PET-OMat-S+D3(BJ) (machine-learned potential) run on aluminum nitride AlN in P42/mnm, pressurized to 3 GPa finished: volume = 10.7 Å³/atom; vs experiment: AlN (P63mc) at ambient pressure: volume = 10.43 Å³/atom (diffraction)